ZrO2 (P42/nmc) / r2SCAN, at 300 K with vibrations / vibrationally corrected r²SCAN volume at 300 K: 11.45 Å^3/atom; vs lab value: volume 11.13 Å³/atom (diffraction)
Nb5Fe4Pd (C2/m, #12) / r2SCAN, at 300 K with vibrations / vibrationally corrected r²SCAN volume at 300 K: 15.28 Å^3/atom
Y3CuTe5 (Cmcm, #63) / r2SCAN, at 300 K with vibrations / vibrationally corrected r²SCAN volume at 300 K: 33.30 Å^3/atom